Formula & Symmetry & System & Theory & Remark & Result & experimental value \\
\hline
Ti7NbC4 & R3m & -2.4% biaxial strain in the (10-10) plane & PET-MAD-S 1.6 (machine-learned potential) & - & volume 13.0 Å3/atom & - \\
Fe5Co2PdNi2 & P4/mmm & +0.75% uniaxial strain along [001] & DFT-PBE & - & density of states within about 0.2 eV of the Fermi energy 1.171 states/eV per atom; spin polarization around the Fermi energy -74.78 %; highest spin moment of any atom 2.878 Bohr magnetons; uniaxial normal stress (compression negative) 0.666 GPa & - \\
rock-salt RbBr & - & -1.5% biaxial strain in the (110) plane & MACE-MPA-0+D3(BJ) (machine-learned potential) & - & volume 39.7 Å3/atom & unstrained RbBr (Fm-3m): volume = 40.65 Å³/atom (diffraction) \\
PtTiSi & No. 62 & on the lattice of ZrPtSi & DFT-PBE & doubtful: differences from other cells or methods may come from unequal k-meshes, smearings or other settings & frequency of the lowest Γ-point optical mode (negative values denote imaginary frequencies) 56.39 cm^-1 & - \\